Calculated properties

- SnSi2O6 in C2, on the lattice of GeSi2O6: HSE theoretical E$_g$^dir 5.350 eV
- ordered MgSe$_{0.25}$Te$_{0.75}$ in P$\bar{4}$m2, no. 115, -0.75% (100) biaxial strain: GGA-PBEsol theoretical E$_g$^dir 2.086 eV
- tetragonal chalcocite (Cu$_2$S), uniaxial [110] strain of +1%: PBE0 theoretical E$_g$^dir 2.564 eV [experiment: Cu2S (monoclinic low chalcocite, P21/c): smallest direct gap 1.47 eV (nanostructure, film, UV-visible reflectance)]
- Sr$_2$HfPbO$_6$ in C2/m, no. 12: GGA-PBE theoretical E$_g$^dir 1.974 eV